First-principles data

MACE-MPA-0 (machine-learned potential) gives high-pressure hexagonal lithium carbonate an E_form of -2.0 eV/atom. Experiment gives Li2CO3 (C2/c) a formation enthalpy of -1200 kJ/mol (thermochemical compilation).
rev-vdW-DF2 gives WSeTe (space group No. 164) (ε_biax = +2% in the (0001) plane) a volume per atom of 24 Å³ per atom.
r2SCAN meta-GGA gives Ga4Mn (space group No. 229) a volume per atom of 17 Å³ per atom.
DFT (PBE) gives HfGe (space group No. 216) (remark: without LO-TO splitting) an ω_max(Γ) of 197 1/cm.
PBE+D3(BJ) predicts that MoW3Se4Te4 (space group No. 25) has a m_e* of 0.58 mₑ.
PBE+D3(BJ) predicts that bismoclite (bismuth chloride oxide) has a lowest ω_opt(Γ) (< 0 if imaginary) of 69.65 1/cm, a relative permittivity ε_r (electronic contribution, averaged over directions) of 6.154, a directionally averaged long-wavelength refractive index of 2.481 and a birefringence (n_e − n_o) of -0.276. In experiments on it, the refractive index is 2.15 (at 589 nm, 298 K) and the size of the birefringence is 0.03 (bismoclite, at 589 nm).
rev-vdW-DF2 predicts that WGeSiO6 (space group No. 3) (ε_biax = +0.8% in the (010) plane) has an elastic strain energy of 0.476 meV atom⁻¹ and an average in-plane stress (tensile positive) of 0.685 GPa.
DFT (PBEsol) gives NaAsF6 (space group Fm-3m) a lowest ω_opt(Γ) (< 0 if imaginary) of -33.28 1/cm, a relative permittivity ε_r (electronic contribution, averaged over directions) of 1.745, a directionally averaged long-wavelength refractive index of 1.321 and a birefringence (n_e − n_o) of 0.000.
PET-OMat-S (machine-learned potential) predicts that cubic perovskite NbSrO3 (ε_biax = +1.2% in the (001) plane) has a volume per atom of 14 Å³ per atom. Experimentally, unstrained NbSrO3 (Pnma) has a volume of 13.07 Å³/atom (diffraction).
SevenNet-l3i5 (machine-learned potential) gives In4ZnMgO8 (space group No. 216) (remark: without LO-TO splitting) an ω_max(Γ) of 559 1/cm.
DFT (PBEsol) predicts that SnHfO4 (space group No. 115) has a lowest ω_opt(Γ) (< 0 if imaginary) of 37.41 1/cm, a relative permittivity ε_r (electronic contribution, averaged over directions) of 5.251 and a directionally averaged long-wavelength refractive index of 2.292.
PBE+D3(BJ) predicts that beta-GaSe (space group P63/mmc) has an incompressibility of 31 GPa. In experiments on GaSe (P-6m2), the bulk modulus is 35.5 GPa (synchrotron X-ray diffraction in a diamond anvil cell).
PBE+D3(BJ) predicts that black arsenic (+1.5% [001] uniaxial strain) has a longest As–X distance (X = first-shell neighbor) of 2.509 Å and an average lateral strain of -0.299 %.
PET-OMat-S (machine-learned potential) gives PdMnSb (space group I-4m2) (remark: not the ground state; doubtful) an E_form of -0.3 eV/atom.
r2SCAN meta-GGA gives ThLi2N2 (space group No. 147) (at 3 gigapascals) a volume change of -2.419 %.
PET-OMat-S (machine-learned potential) predicts that V2La2O9 (space group No. 12) has a lowest ω_opt(Γ) (< 0 if imaginary) of -682.6 1/cm.